Benchmark for C6H5ClN4 (P21/c)

Volume. Calculations give 10.35 Å³/atom with r²SCAN+rVV10. In the lab it is 10.77 Å³/atom (100 K, diffraction) and 11.13 Å³/atom (100 K, diffraction).